{"compound": "Na4Li2CdCl8", "space_group": "I4/mmm, tetragonal", "method": "PBE+D3(BJ)", "remark": "doubtful: it includes the strain energy of another functional's geometry", "excess enthalpy over a mechanical mixture of Fm-3m Na6CdCl8 and Fm-3m Li6CdCl8 [meV per atom]": 23.21}
{"compound": "CoAgCu3", "space_group": "Imm2, orthorhombic", "method": "SevenNet-l3i5 (machine-learned potential)", "Voigt–Reuss–Hill shear modulus [GPa]": 36.08, "Young's modulus (Voigt–Reuss–Hill average) [GPa]": 98.93, "Hill-averaged Poisson ratio": 0.371, "longitudinal sound speed in the polycrystalline material [km s⁻¹]": 4.402, "polycrystalline shear wave velocity [km s⁻¹]": 1.993, "Debye characteristic temperature from elastic data [K]": 284.0}
{"compound": "aluminum tantalate", "space_group": "C2/m, monoclinic", "method": "MACE-MPA-0 (machine-learned potential)", "cell volume per atom [Å³ per atom]": 12.2, "measured": "volume 11.73 Å³/atom (diffraction)"}
{"compound": "NbMoSe4", "space_group": "Cm", "system": "sheet, 2 layers", "method": "PBE+D3(BJ)", "DOS near EF (about ±0.2 eV) [states/eV per atom]": 0.644}
{"compound": "CoCu", "space_group": "P-6m2", "system": "(11-20) surface, 3.7 Å film", "method": "DFT-PBE", "magnetic moment [Bohr magnetons per atom]": 0.88}
{"compound": "In4PN3", "space_group": "P-43m, cubic", "method": "DFT-PBE", "bulk modulus K [GPa]": 98}
{"compound": "KSn2Cl5", "space_group": "Fmmm, orthorhombic", "system": "Cs-on-K substitution (CsK), site fraction 1/4", "method": "B3LYP", "calculated largest spacing between adjacent energy levels near the Fermi level [eV]": 4.342, "calculated energy separation between the highest filled and lowest empty states [eV]": 4.342}
{"compound": "ZrTa2C3", "space_group": "P-3m1, trigonal", "system": "neutral C monovacancy (VC) (next to 3 Ta and 3 Zr), 24-atom host supercell, chemical potentials taken from the elemental phases", "method": "DFT-PBEsol", "defect formation energy [eV]": 1.06}
{"compound": "Tl3AsSe3", "space_group": "R3m", "method": "DFT-PBE", "formation energy [eV per atom]": -0.32}
{"compound": "Ti5Ge3", "space_group": "P63/mcm, hexagonal", "system": "neutral interstitial H atom (H_i), 32-site supercell", "method": "DFT (LDA)", "DOS near EF (about ±0.4 eV) [states/eV per atom]": 0.828}
{"compound": "ordered Hf0.5Zr0.5O2", "space_group": "I41/a, tetragonal", "system": "neutral native Zr interstitial (Zr_i), 24-atom host supercell, chemical potentials taken from the elemental phases", "method": "WC", "remark": "doubtful: it includes the strain energy of another functional's geometry", "defect formation energy [eV]": 2.66}
{"compound": "TaWS4", "space_group": "P-6m2, hexagonal", "method": "rev-vdW-DF2", "DOS near EF (about ±0.4 eV) [states/eV per atom]": 0.347, "Voigt–Reuss–Hill shear modulus [GPa]": 35.29, "Young's modulus (Voigt–Reuss–Hill average) [GPa]": 88.00, "C11 [GPa]": 216.0, "C12 [GPa]": 61.07, "C13 [GPa]": 9.05}
{"compound": "boron nitride", "space_group": "P-6m2, hexagonal", "system": "2D sheet, 2-layer-thick film", "method": "vdW-DF-cx", "remark": "doubtful", "average electron effective mass [m_0]": 0.85}
{"compound": "ordered W0.5Mo0.5SeS", "space_group": "P-6m2, hexagonal", "system": "neutral W on the Se site (WSe), 24-atom host supercell, chemical potentials taken from the elemental phases", "method": "DFT (LDA)", "remark": "doubtful: it includes the strain energy of another functional's geometry", "defect formation energy [eV]": 6.06}
{"compound": "NiSi", "space_group": "Pmmn", "system": "(001) surface, 4.7 Å film", "method": "DFT-PBEsol", "work function [eV]": 4.45, "measured": "NiSi (Pnma): work function 4.82 eV"}
{"compound": "NbReSi", "space_group": "P-62m", "system": "(10-10) surface, 17.8 Å film", "method": "DFT-PBEsol", "DOS near EF (about ±0.2 eV) [states/eV per atom]": 0.560}
{"compound": "tungsten disulfide", "system": "neutral S monovacancy (VS) in a sheet, 36-site supercell", "method": "DFT-HSE06", "electron affinity [eV]": 4.10}
{"compound": "(010) titanium monosilicide surface", "space_group": "Cmmm, orthorhombic", "system": "t_film = 8.3 Å", "method": "DFT-r2SCAN", "DOS near EF (about ±0.2 eV) [states/eV per atom]": 0.751}
{"compound": "(110) rock-salt potassium hydride surface", "system": "t_film = 7.9 Å", "method": "vdW-DF-C09", "calculated direct band gap [eV]": 3.118}
{"compound": "M'-yttrium tantalate", "space_group": "P2/c, monoclinic", "system": "neutral Y on the Ta site (YTa), 24-site supercell", "method": "DFT-PBE", "average outward displacement of the defect's nearest neighbors [Å]": 0.200, "maximum displacement of a host atom from its unrelaxed position [Å]": 0.368}
{"compound": "ordered Hf0.75Zr0.25SSe", "space_group": "P3m1, trigonal", "system": "2D sheet, 1-layer", "method": "PBE+D3(BJ)", "valence band maximum below the vacuum level [eV]": 5.72}
{"compound": "Nb5C2N3", "space_group": "Cm, monoclinic", "system": "neutral Nb monovacancy (VNb) (site 5 of 5), 30-atom host supercell, chemical potentials taken from the elemental phases", "method": "DFT-PBE", "defect formation energy [eV]": 3.83}
{"compound": "(100) YAl2N3 surface", "space_group": "P21/m, monoclinic", "system": "t_film = 16.7 Å", "method": "AM05", "valence band maximum below the vacuum level [eV]": 2.31}
{"compound": "Hf2Zr2C3N", "space_group": "R-3m", "method": "DFT-PBEsol", "cell volume per atom [Å³ per atom]": 12.3}
{"compound": "ordered Mg0.5Cd0.5SO4", "space_group": "Amm2, orthorhombic", "method": "DFT-r2SCAN", "calculated largest spacing between adjacent energy levels near the Fermi level [eV]": 4.587, "calculated energy separation between the highest filled and lowest empty states [eV]": 4.587}
{"compound": "2H-silicon carbide", "space_group": "P63mc, hexagonal", "system": "N-on-C substitution (NC), site fraction 1/18", "method": "PBE+D3(BJ)", "remark": "doubtful: it includes the strain energy of another functional's geometry", "substitution energy [eV]": 0.38}
{"compound": "ordered SnSe1.25S0.75", "space_group": "Cm, monoclinic", "system": "2D sheet, 3-layer-thick film", "method": "r2SCAN+D3(BJ)", "remark": "doubtful", "electron affinity [eV]": 5.25}
{"compound": "MgZn3Cd2O6", "space_group": "Cm, monoclinic", "method": "SevenNet-0 (machine-learned potential)", "polycrystalline shear wave velocity [km s⁻¹]": 2.413, "Debye characteristic temperature from elastic data [K]": 338.2}
{"compound": "β-germanium nitride", "space_group": "P63/m, hexagonal", "system": "neutral native Ge interstitial (Ge_i), 28-site supercell, μ_Ge at the Ge-rich limit", "method": "MACE-MPA-0 (machine-learned potential)", "defect formation energy [eV]": 3.30}
{"compound": "Zr6C5N", "space_group": "P-3m1, trigonal", "system": "neutral Zr monovacancy (VZr) (site 1 of 3), 36-atom host supercell, chemical potentials taken from the elemental phases", "method": "LAK", "remark": "doubtful: it includes the strain energy of another functional's geometry", "defect formation energy [eV]": 6.64}
{"compound": "ordered In0.25Al0.75As", "space_group": "R3m, rhombohedral", "system": "neutral In monovacancy (VIn), 32-site supercell", "method": "DFT-PBE", "remark": "doubtful: the moment doesn't fit the electron count, so bands are partly filled on this k-mesh", "calculated largest spacing between adjacent energy levels near the Fermi level [eV]": 0.623, "calculated energy separation between the highest filled and lowest empty states [eV]": 0.000}
{"compound": "(110) B1 magnesium oxide surface", "system": "t_film = 10.4 Å", "method": "PBE0@PBE", "valence band maximum below the vacuum level [eV]": 6.37, "measured": "MgO (Fm-3m): ionisation energy 6.7 eV (MIES)"}